Task: estimate the PBE+U result for VAlO3 (R-3).
Answer: net spin moment 0.0 μB/atom

Task: estimate the GGA-PBE result for Mg6CdFeO8 (P4/mmm) ((001) biaxial strain, ε = +1%).
Answer: net spin moment 0.3 μB/atom

Task: estimate the r²SCAN result for MnCo7O12 (P-1).
Answer: net spin moment 0.1 μB/atom

Task: estimate the GGA-PBEsol result for FePd (iron palladium) (Pm-3m) (at a pressure of 4.5 GPa) (remark: not the ground state).
Answer: net spin moment 1.7 μB/atom
Experimentally, Fe0.5Pd0.5 (alloy, Fm-3m) at ambient pressure has a saturation moment per atom of 1.604 μB.